Computed values

| formula | symmetry | case | functional | remark | theoretical band gap [eV] | experimental value |
|---|---|---|---|---|---|---|
| BaScSi | P4/nmm | - | HISS | - | 0.0 | - |
| ZrNb$_{2}$N$_{3}$ | P4/nmm | - | HISS | - | 0.0 | - |
| BaSrScTaO$_{6}$ | Cm | - | HSE06 | - | 4.8 | - |
| CsKNa2Te2 | P4mm | +2.4% biaxial strain in the (110) plane | LDA | - | 1.5 | - |
| ScPt$_{5}$Si | P4/mmm | - | HSE06 | - | 0.0 | - |
| Ba$_{2}$CuSe$_{3}$ | Immm | - | r²SCAN | - | 0.0 | - |
| Pt$_{5}$GaP | P4/mmm | with the lattice vectors of Pt$_{5}$SnP | r²SCAN | - | 0.0 | - |
| ZrNb$_{2}$Te$_{6}$ | P-31m | - | HSE06 | - | 0.0 | - |
| Ga$_{4}$AlP$_{2}$As$_{3}$ | R3m | - | HISS | - | 2.2 | - |
| Pd$_{3}$Al | Pm-3m | with the lattice vectors of Pd$_{3}$In | mBEEF | - | 0.0 | - |
| Rb3YBr6 | R-3 | - | HSE06 | - | 5.6 | - |
| Fe$_{2}$Ni$_{2}$Al | R-3m | - | r2SCAN+rVV10 | - | 0.0 | - |
| GeBi$_{4}$Te$_{7}$ | P-3m1 | -3% (0001) biaxial strain, out-of-plane dimension fixed | HSE06 | - | 0.7 | unstrained GeBi4Te7 (P-3m1): band gap = 0.21 eV (powder, temperature dependence of resistivity in the intrinsic region) |
| ZnHf$_{2}$In$_{3}$ | P2/m | - | r²SCAN | - | 0.0 | - |
| Ba$_{3}$Zr$_{2}$PbO$_{9}$ | P-3m1 | under biaxial strain of -0.75% in the (0001) plane | HSE06 | - | 4.5 | - |
| Mn$_{2}$GeS$_{4}$ | I-42m | - | evGW@r2SCAN | - | 3.4 | - |
| antifluorite Mg$_{2}$Si | - | P = 6 GPa | HSE06 | - | 0.5 | Mg2Si (antifluorite, Fm-3m) at ambient pressure: band gap = 0.77 eV (0 K) |
| PbSn$_{2}$Se$_{3}$ | Immm | - | PBEsol | - | 0.0 | - |
| CaMgAgAuCd | C2221 | - | HSE06 | - | 0.0 | - |
| Tl$_{4}$PI | R-3m | with the lattice vectors of Cs$_{4}$PI | HSE06 | - | 0.4 | - |
| TaNiCu$_{4}$ | F-43m | - | r2SCAN+rVV10 | - | 0.0 | - |
| PtSTe | F-43m | - | r²SCAN | - | 0.8 | - |
| GdTlS$_{2}$ | R-3m | - | r²SCAN | - | 1.7 | - |
| Al$_{3}$VO$_{4}$Cl$_{4}$ | Fmm2 | with the lattice vectors of Sc$_{3}$VO$_{4}$Cl$_{4}$ | r2SCAN+D3(BJ)-ATM | - | 1.1 | - |
| BaAg$_{2}$TiF$_{8}$ | P2/m | P = 2 GPa | TASK | - | 2.3 | - |
| ScNiAs | F-43m | -1.5% biaxial strain in the (001) plane | r2SCAN0 | - | 1.4 | - |
| LiNbO$_{3}$ | P4mm | - | SCAN | - | 2.2 | LiNbO3 (R3c): band gap = 3.95 eV (optical absorption) |
| HfZrS$_{3}$Te | Cm | under biaxial strain of -0.75% in the (100) plane | HSE06+D3(BJ) | doubtful: the gap is so narrow that the bands may be crossed or inverted | 0.1 | - |
| ZrO$_{2}$ | C2/m | - | DD-RSH-CAM | - | 7.6 | ZrO2 (phase not stated): band gap = 5.8 eV (indirect) |
| Nb$_{4}$Al$_{3}$ | P6/mmm | - | HSE06 | - | 0.0 | - |
| Ga$_{7}$P$_{3}$As$_{3}$Sb | R3m | +1.2% uniaxial deformation along [0001] | HSE06 | - | 0.5 | - |
| ZrAu$_{2}$Al | Fm-3m | - | AM05 | - | 0.0 | - |